ordered Cd0.25Zn0.75O (#38); DFT (PBEsol) (remark: doubtful: the gap is so narrow that the bands may be inverted); CBM effective mass 0.09 m_e
Ca2Sb2Sr (#164); DFT-LDA; minimum optical phonon frequency ω_min at the Γ point (imaginary modes negative) 76.56 1/cm
wurtzite MgTe, +3% equibiaxial strain in (0001); HSE06 hybrid DFT; volume per atom 34.8 A^3/atom [lab value: unstrained MgTe (P63mc): volume 32.42 Å³/atom (diffraction)]
C3FLiO9Y2 (#187); DFT-LDA (remark: doubtful); hole effective mass m_h* harmonically averaged over directions 1.621 m_e
Cl5Na2Sc (#123); SCAN+rVV10; ΔH_f -2.12 eV/atom
Ir7Ni (#225); DFT-LDA; average DOS within approximately ±0.2 eV of the Fermi level 1.285 states/eV per atom; spin polarisation near the Fermi level 3.30 %; max. atomic spin moment m_s 0.642 Bohr magnetons
MnSb2 (#58); optB86b-vdW; magnetic moment 0.33 μB/atom
NTi6 (#162); PET-MAD-S 1.6 (machine-learned potential) (remark: without LO-TO splitting); highest phonon wavenumber at q = 0 (without LO–TO splitting) 537 1/cm
Sr2CoO3 (Immm); DFT-LDA (remark: doubtful: it includes the strain energy of another functional's geometry); ΔH_f -2.49 eV/atom
CaInN (#129); optB86b-vdW; average DOS within approximately ±0.2 eV of the Fermi level 0.127 states/eV per atom
AgCu7P4 (#215); DFT (PBEsol); ΔH_f -0.05 eV/atom
Cu3OS3Sr (#6); MACE-MPA-0 (machine-learned potential); volume per atom 19.8 A^3/atom